Simulation summary

formula & symmetry & case & method & remark & result & measured \\
\hline
CuPSr & P6$_3$/mmc & - & PET-OMAD-S (machine-learned potential) & - & arithmetic mean of the Voigt and Reuss shear moduli 48.19 GPa; Young's modulus E in the Hill approximation 116.8 GPa; C11 157.7 GPa; C12 36.05 GPa; C13 34.91 GPa; C33 96.38 GPa & - \\
zinc blende aluminum arsenide & F$\bar{4}$3m & - & CHGNet 0.3.0 (machine-learned potential) & without LO-TO splitting & highest Γ-point phonon frequency 183 1/cm & highest zone-centre phonon 363 cm⁻¹ (zinc blende, Raman) \\
YInN2 & P3m1 & - & DFT (LDA) & doubtful & m$_h$* (harmonic average over directions) 2.352 m_0 & - \\
MoN$_4$Nb$_3$ & P$\bar{6}$m2 & - & DFT (r2SCAN) & - & formation enthalpy -1.03 eV per atom & - \\
C$_2$TaTi & P4/mmm & (1,1) superlattice & DFT-PBEsol & - & bulk resistivity at room temperature 13.6 μΩ cm & - \\
CaCd$_2$P$_2$ & P$\bar{3}$m1 & using the CaZn$_2$P$_2$ cell parameters & revPBE & - & calculated band gap 1.05 eV & - \\
L12 In$_3$Y & - & - & DFT-PBEsol & - & bulk modulus K 63 GPa & - \\
zinc blende aluminum phosphide & - & +2% strain along [111], no Poisson relaxation & LAK & - & calculated band gap 2.37 eV & unstrained AlP (cubic, F-43m): band gap 2.4 eV (298 K) \\
Au$_3$Pd & Pm$\bar{3}$m & using the Au$_3$Cu cell parameters & DFT-PBEsol & - & mean NN distance 2.810 Å; average Pd-site bond length (12 nearest neighbors) 2.810 Å & - \\
rock salt magnesium sulfide & - & - & DFT-PBEsol & - & volume 17.4 A^3/atom & volume 17.61 Å³/atom (diffraction) \\
tetragonal platinum(II) sulfide & - & -0.75% uniaxial deformation along [001] & DFT (LDA) & doubtful & m$_h$* (harmonic average over directions) 0.327 m_0 & - \\
diamond cubic Si & Fd-3m & at 1.5 GPa & DFT-PBEsol & - & direction-averaged optical dielectric constant 13.31; direction-averaged lattice contribution to the thermal conductivity at 300 K 127.7 W/mK; average lattice thermal conductivity of the isotopically pure crystal at 300 K 134.3 W/mK; n$_∞$ (orientational average) 3.648; n$_e$ − n$_o$ 0.000 & Si (Fd-3m): thermal conductivity 1.45 W/(cm K) (n-type); Si (Fd-3m) at ambient pressure: electronic permittivity 11.7 (from n squared), refractive index 3.42 (at 4000 nm) \\